LiSrC3O3N3 (C2/c): calculated and measured properties

Volume: calculated: DFT (r2SCAN) 10.93 Å³/atom | experiment: 10.94 Å³/atom (293 K, diffraction)